Computed values

With DFT (PBE), we obtain for Cs2NaAuCl6 (space group I4/mmm) (+2.4% biaxial strain in the (110) plane) a lattice parameter a of 7.465 Å, a lattice parameter c of 12.20 Å, a crystal density of 3.413 g/cm^3, a mean NN distance of 2.706 Å, a d_min(Cl–first shell) of 2.331 Å and a longest Cl–neighbour distance in the first coordination sphere of 2.626 Å.
With PBE+D3(BJ), we obtain for CdZnH2F2 (space group Cmmm) (remark: doubtful) a mh* (harmonic average over directions) of 0.640 m0.
With HSE06@PBE, we obtain for CO6SiSr2 (space group R32) (with the lattice vectors of Ca2SiCO6) a theoretical E_gap of 5.70 eV.
Calculations on Mo (space group Im-3m) with DFT (PBE) yield a mean atomic volume of 15.9 A^3/atom. As measured, it has a volume of 15.58 Å³/atom (diffraction).
With DFT (PBEsol), we obtain for A-type lutetium(III) oxide (remark: without LO-TO splitting) a highest Γ-point phonon frequency of 532 cm^-1. As measured, Lu2O3 (Ia-3) has a highest zone-centre phonon of 612 cm⁻¹ (Raman).
Calculations on Bi2MgO6Ti (space group R3) (under biaxial strain of +0.8% in the (0001) plane) with DFT (LDA) yield a lattice parameter a of 5.567 Å, a lattice parameter c of 13.56 Å, a crystal density of 8.023 g/cm^3, a mean NN distance of 2.026 Å, a d_min(O–first shell) of 1.885 Å and a longest O–neighbour distance in the first coordination sphere of 2.391 Å.
With PBE+D3, we obtain for aluminum arsenide (space group F-43m) (with the lattice vectors of AlP) a static dielectric constant ε0 of 10.5. In the lab, unstrained AlAs (zincblende, F-43m) shows a static permittivity of 10.06.
Calculations on ilmenite-type MgGeO3 (space group R-3) with r²SCAN+rVV10 yield a mean atomic volume of 9.6 A^3/atom. In the lab, it shows a volume of 9.67 Å³/atom (diffraction).
With DFT (PBE), we obtain for CGe4Sn (space group P3m1) a density of states N(E) averaged over approximately EF ± 0.2 eV of 0.159 states/eV per atom, a Voigt–Reuss–Hill shear modulus of 32.40 GPa, a Young's modulus (Voigt–Reuss–Hill average) of 81.64 GPa, an elastic tensor component C11 of 92.21 GPa, an elastic tensor component C12 of 37.12 GPa and an elastic tensor component C13 of 30.16 GPa.
Calculations on Al2InN3 (space group P3m1) (uniaxially strained by -3% along [1-100], zero transverse strain) with DFT (PBEsol) yield a theoretical minimum vertical band gap of 0.409 eV.
Calculations on ordered Cd0.25Zn0.75S0.75Se0.25 (space group Cm) with DFT (PBE) yield a mean atomic volume of 22.4 A^3/atom.
Calculations on Ag9GaIn2 (space group P2/m) with MACE-MPA-0 (machine-learned potential) (remark: doubtful; without LO-TO splitting) yield a highest Γ-point phonon frequency of 138 cm^-1.
Calculations on Al2CNiTa3 (space group Fd-3m) with DFT (PBE) yield a mean atomic volume of 14.1 A^3/atom.
Calculations on AuMn (space group Pm-3m) with LDA+SOC yield a density of states N(E) averaged over approximately EF ± 0.4 eV of 0.652 states/eV per atom and a maximum site-projected spin moment of 3.591 μB. As measured, AuMn (CsCl type, tetragonally distorted at room temperature, P4/mmm) has an ordered moment of 4.6 μB (for Mn, extrapolated to 0 K).
Calculations on GeIn2O7Si (space group C2/m) (C2/m ordering, 0% unlike pairs) with PBE0@PBE yield a theoretical E_gap of 4.87 eV.
With PBE+D3(BJ), we obtain for MgCuO2 (space group P4mm) a density of states N(E) averaged over approximately EF ± 0.2 eV of 0.176 states/eV per atom and an average band velocity magnitude at EF of 6.469 10⁵ m/s.
With HSEsol, we obtain for wurtzite aluminum nitride a theoretical E_gap of 5.50 eV. Measurements on it find a band gap of 6.28 eV (wurtzite, 300 K).
Calculations on CN4Zr5 (space group R-3m) (P = 6 GPa) with DFT (PBEsol) yield a mean atomic volume of 11.7 A^3/atom.
Calculations on ordered In0.5Ga0.5P0.5As0.5 (space group R3m) (+1.5% biaxial strain parallel to (0001), zero out-of-plane strain) with DFT (PBE) (remark: doubtful: the gap is so narrow that the bands may be crossed or inverted) yield a theoretical minimum vertical band gap of 0.042 eV.
With MACE-MPA-0 (machine-learned potential), we obtain for KLaTiO4 (space group P4/nmm) a lowest zone-center optical phonon frequency (negative if imaginary) of 53.63 cm^-1.
With DFT (LDA), we obtain for Cr2OSe (space group P-4m2) (without spin polarization) a mean atomic volume of 13.5 A^3/atom.
Calculations on MnNPV (space group Cc) with DFT (PBEsol) (remark: doubtful) yield a formation energy of -0.61 eV/atom.
Calculations on AlCoMnSi (space group F-43m) with DFT (r2SCAN) (remark: doubtful) yield a density of states N(E) averaged over approximately EF ± 0.2 eV of 0.616 states/eV per atom.
Calculations on HfTi2VN4 (space group P2/m) with DFT (PBE) yield a crystal density of 7.850 g/cm^3, a mean NN distance of 2.140 Å, a lattice parameter a of 5.260 Å, a b lattice parameter of 3.066 Å, a lattice parameter c of 5.310 Å and a conventional-cell β of 109.6 °.
With DFT (PBE), we obtain for CdIn2GeO6 (space group P-6m2) (at 5 GPa) a lattice parameter a of 3.504 Å, a lattice parameter c of 12.33 Å, a crystal density of 6.468 g/cm^3, a mean NN distance of 1.999 Å, a d_min(Ge–first shell) of 1.789 Å and a longest Ge–neighbour distance in the first coordination sphere of 2.023 Å.
Calculations on ordered Hf0.25Ti0.75O2 (space group Cm) with DFT (PBEsol) (remark: doubtful) yield a CBM effective mass of 2.51 m0.
With PBE+D3(BJ), we obtain for ordered Ti0.5Zr0.5SSe (space group P3m1) (remark: doubtful) an elastic tensor component C44 of 16.39 GPa and a VRH Poisson's ratio of 0.217.
Calculations on MgCd2ZnO4 (space group P3m1) (-1.5% biaxial strain in the (11-20) plane, other dimensions held) with AM05 yield a CBM effective mass of 0.12 m0.
With MACE-MPA-0 (machine-learned potential), we obtain for RuCoNiSi6 (space group I4mm) a Voigt–Reuss–Hill shear modulus of 38.64 GPa, a Young's modulus (Voigt–Reuss–Hill average) of 107.9 GPa, an elastic tensor component C11 of 225.0 GPa, an elastic tensor component C12 of 118.3 GPa, an elastic tensor component C13 of 169.5 GPa and an elastic tensor component C33 of 214.1 GPa.
Calculations on Hg6STe5 (space group Cm) with PET-OMat-S (machine-learned potential) (remark: without LO-TO splitting) yield a highest Γ-point phonon frequency of 214 cm^-1.
With DFT (PBEsol), we obtain for BrNTi2 (space group P-6m2) (under biaxial strain of +2% in the (0001) plane) a mean atomic volume of 13.6 A^3/atom.
Calculations on calcium selenogallate (space group I-4) with DFT (PBE) yield an elastic tensor component C13 of 19.13 GPa, an elastic tensor component C33 of 16.47 GPa, an elastic tensor component C44 of 15.73 GPa, a VRH Poisson's ratio of 0.293, a longitudinal sound speed in the polycrystalline material of 2.902 km s⁻¹ and a shear sound speed (polycrystalline) of 1.570 km s⁻¹.